When Pb4CdSnS6 (P-3m1) is calculated with PET-MAD-S 1.6 (machine-learned potential), the atomic volume is 25.2 Å^3/atom.
When TiZnGe (P-6m2) is calculated with MS2, the atomic volume is 14.9 Å^3/atom.
We ran HISS on MgPb2SSe2 (Cmc21) and found that its electron band mass is 0.22 m_0.
When La3In2Ga (P-3m1) (+0.75% uniaxial strain parallel to [11-20]) is calculated with mBEEF, the N(E) within ~0.2 eV of E_F is 0.573 states/eV per atom.
When Cd3Zn2Al (Cmmm) is calculated with r2SCAN+D3(BJ)-ATM+SOC, the N(E) within ~0.2 eV of E_F is 0.266 states/eV per atom.
We ran TPSSh on Na2LiTaS4 (P-42m) (-1% uniaxial strain parallel to [100]) and found that its computed direct band gap is 4.162 eV.
When K2PtS2 (Cmc21) is calculated with r²SCAN, the atomic volume is 24.9 Å^3/atom. Experiment gives K2PtS2 (Immm) a volume of 23.82 Å³/atom (diffraction).
We ran GGA-PBEsol on CdZn2S3 (P3m1) (remark: without LO-TO splitting) and found that its top zone-centre optical mode is 339 cm^-1.